Calculated properties

r²SCAN+D3(BJ)-ATM gives CaBiSbTiO6 (R3) a heat of formation of -2.3 eV per atom.

When CaSi2 (P-3m1) at ambient pressure is measured, the volume is 22.25 Å³/atom (diffraction). PBEsol predicts that AlB2-type CaSi$_2$ (at 5 GPa) has a mean atomic volume of 18 Å³ per atom.